We ran r²SCAN on RhPt3Zn4 [I4/mmm] and found that its net magnetization is 0.00 μB/atom.

When SrMn₂F₆ [C2/m, monoclinic] is calculated with r²SCAN+U, the net magnetization is 0.00 μB/atom.

We ran r²SCAN on AgCoCl₃ [R-3c, rhombohedral] and found that its mean atomic volume is 20.3 Å³ per atom.

We ran r²SCAN+rVV10 on Tl₂BrCl [P2₁/m, monoclinic] and found that its mean atomic volume is 32.5 Å³ per atom.

We ran r²SCAN+U on CoFe₃Mo₄O₁₆ [Cm, monoclinic] and found that its mass per unit volume is 4.37 g/cc and its energy relative to the most stable decomposition products is 17 meV/atom.

When Th₂TeI₂ [R-3m, rhombohedral] is calculated with r²SCAN+rVV10, the net magnetization is 0.00 μB/atom.

When Lu2MgTiO6 [P21/c] is calculated with r²SCAN, the mass per unit volume is 8.07 g/cc, the energy relative to the most stable decomposition products is 55 meV/atom and the cohesive energy per atom is 6.71 eV per atom.

We ran HSE06 on RbNa₂P [Fm-3m, cubic] and found that its calculated bandgap is 1.60 eV.

When corundum-type cobalt(III) oxide (spin polarisation off) is calculated with r²SCAN+rVV10, the mass per unit volume is 6.59 g/cc and the cohesive energy per atom is 5.09 eV per atom. In the lab, Co2O3 (phase not stated) shows a density of 5.18 g/cm³ (given as specific gravity).

We ran r²SCAN on Fe7NiRh [R3] and found that its mean atomic volume is 12.0 Å³ per atom.

When Sr₃NiCoO₅ [C2/c, monoclinic] is calculated with r²SCAN+U, the ΔHf is -2.28 eV per atom.

We ran PBE on Pt₃Al₂ [C2/m, monoclinic] and found that its mass per unit volume is 14.30 g/cc, its energy relative to the most stable decomposition products is 25 meV/atom, its cohesive energy per atom is 5.60 eV per atom and its N(EF) is 0.28 per eV per atom.

We ran r²SCAN on CaBe₃O₄ [C222₁, orthorhombic] and found that its net magnetization is 0.00 μB/atom.

When tephroite (manganese orthosilicate) is calculated with HSE06, the net magnetization is 0.00 μB/atom.

We ran r²SCAN+D4 on N₂S₃O₂·H₂O [Cm, monoclinic] and found that its net magnetization is 0.00 μB/atom.

When Co₂(PO₄)F [I4₁/amd, tetragonal] is calculated with r²SCAN+rVV10, the mass per unit volume is 4.30 g/cc and the cohesive energy per atom is 5.22 eV per atom.

When Mn₃CN [Cmcm, orthorhombic] is calculated with r²SCAN, the mean atomic volume is 10.5 Å³ per atom.

When SiAsTe₃ [P2/m, monoclinic] is calculated with r²SCAN+rVV10, the net magnetization is 0.00 μB/atom.

We ran PBE on Rb₂CoI₄ [P2₁/m, monoclinic] and found that its mass per unit volume is 3.77 g/cc, its energy relative to the most stable decomposition products is 4 meV/atom and its cohesive energy per atom is 2.60 eV per atom. When it is measured, the density is 4.02 g/cm³ (Sr2GeS4 type, single crystal, measured density).

We ran r²SCANh on Bi₂CoFeO₆ [P4mm, tetragonal] and found that its maximum magnetic moment on an individual atom is 3.70 Bohr magnetons, its μ0M is 0.09 T and its energy change from FM to the most stable non-FM ordering is -142 meV per magnetic atom.

We ran PBE on CuGaS2 [Pna21] and found that its mean atomic volume is 19.2 Å³ per atom. As measured, CuGaS2 (I-42d) has a volume of 18.72 Å³/atom (diffraction).

When Ba2MgUO6 [Fm-3m] is calculated with r²SCAN+U, the net magnetization is 0.00 μB/atom.

We ran DD-r²SCANH with spin-orbit coupling on Na4Cu6O5 [P-62c] and found that its bandgap difference (lowest direct − fundamental, DD-r2SCANH) is 0.09 eV.

We ran r²SCAN+rVV10 with independent particles and HSE06's gap, at 589 nm on Na₆MgSe₃S [P6₃mc, hexagonal] (gap: HSE06, wavelength: 589, thickness: 500) and found that its refractive index at 589 nm (for photon energies below the direct gap) is 2.05 and its optical birefringence at λ = 589 nm (provided ħω is below the direct bandgap) is 0.015.